{"formula": "BaLa2In2S7", "sg": "Pbam", "xc": "r²SCAN+D3", "computed band-gap energy [eV]": 1.74}
{"formula": "NaYTe4O10", "sg": "P42/nbc", "case": "geometry optimized with r2SCAN", "xc": "HSE06 hybrid DFT", "computed band-gap energy [eV]": 4.49}
{"formula": "tetragonal LiYF4", "xc": "r²SCAN0", "computed band-gap energy [eV]": 11.67, "measured": "band gap = 10.48 eV"}
{"formula": "lacunar spinel GaV4Se8", "sg": "F-43m", "xc": "PBE0", "computed band-gap energy [eV]": 1.56, "measured": "band gap = 0.17 eV (cubic lacunar spinel, single crystal, 300 K, infrared reflectivity)"}
{"formula": "scheelite-type SrMoO4", "sg": "I41/a", "xc": "vdW-DF2", "computed band-gap energy [eV]": 3.50}
{"formula": "rock-salt VO", "sg": "Fm-3m", "xc": "HSEsol", "computed band-gap energy [eV]": 3.12}
{"formula": "BiPS4", "sg": "Ibca", "xc": "B3LYP", "computed band-gap energy [eV]": 2.98}
{"formula": "Bi2CdS4", "sg": "C2/m", "xc": "DFT (PBE)", "computed band-gap energy [eV]": 1.44}
{"formula": "full-Heusler Ru2TiGe", "xc": "revPBE", "computed band-gap energy [eV]": 0.00}
{"formula": "Tl6SI4", "sg": "P4/mnc", "xc": "HSE06 hybrid DFT", "computed band-gap energy [eV]": 2.34, "measured": "band gap = 2.04 eV (direct)"}
{"formula": "GdScO3", "sg": "Pnma", "case": "on the r2SCAN structure", "xc": "B3LYP", "computed band-gap energy [eV]": 6.40}
{"formula": "Cs2TlAgBr6", "sg": "Fm-3m", "xc": "B3LYP", "computed band-gap energy [eV]": 0.40, "measured": "band gap = 0.95 eV (double perovskite, direct, parity-forbidden transition)"}
{"formula": "wurtzite MgTe", "sg": "P63mc", "case": "on the r2SCAN+rVV10 structure", "xc": "DD-RSH-CAM with spin-orbit coupling", "computed band-gap energy [eV]": 3.79, "measured": "band gap = 3.49 eV (β, wurtzite, direct)"}
{"formula": "Li2Mo2O5(SeO3)2", "sg": "Pmn21", "xc": "B3LYP", "computed band-gap energy [eV]": 4.02}
{"formula": "Na2Ga2GeS6", "sg": "Fdd2", "case": "on the r2SCAN structure", "xc": "B3LYP", "computed band-gap energy [eV]": 4.11, "measured": "band gap = 3.29 eV (orthorhombic)"}
{"formula": "high-temperature Ru2Ge3", "case": "geometry optimized with r2SCAN", "xc": "HSE06 hybrid DFT", "computed band-gap energy [eV]": 0.78, "measured": "band gap = 0.34 eV (high-temperature, thermal gap)"}